Calculated properties

Crystal  Space group  System  Method  Remark  Volume [Å³ per atom]  measured
Cd4SnSeTe4  R3m  -  PET-OMAD-S (machine-learned potential)  -  26.7  -
cubic perovskite PbSnO3  Pm-3m  -  RPBE  -  14.6  PbSnO3 (Fd-3m): volume = 15.39 Å³/atom (diffraction)
GeSi5N8  Pm  -1.5% biaxial strain parallel to (001)  GFN1-xTB (tight binding)  -  11.4  -
Ti2MoCN2  P-3m1  -  MACE-MPA-0 (machine-learned potential)  -  10.0  -
delta-AuSn  -  -  WC  -  22.6  volume = 22.35 Å³/atom (diffraction)
BiSb3Te6  C2/m  -  PET-OMat-S+D3(BJ) (machine-learned potential)  -  32.5  -
Ti2InN  P63/mmc  at 9 GPa  SevenNet-l3i5 (machine-learned potential)  -  13.8  -
MgNiFe4O8  R3m  -  DFT (PBEsol)  doubtful: the cells may be in different spin or electronic states, so their differences needn't come from the stated change  9.5  -
HCrO2  I4/m  -  MACE-MPA-0 (machine-learned potential)  -  10.4  HCrO2 (Pmn21): volume = 7.70 Å³/atom (diffraction)
CdHgSe2  P3m1  -2.4% uniaxial strain along [1-100]  optB88-vdW  -  30.4  -
InBi  P4/nmm  [001] axis strained uniaxially by -2.4%  DFT (PBE)  -  31.0  unstrained InBi (P4/nmm): volume = 29.88 Å³/atom (diffraction)
EuDyCoGe2  C2/m  -  PBE+U  -  21.6  -